Crystal & Symmetry & Functional & Average volume per atom [Å³/atom] & measured \\
\hline
elemental antimony (Sb) & P4/mmm, #123 & GGA-PBEsol & 29 & Sb (R-3m): volume 29.99 Å³/atom (78 K, diffraction) \\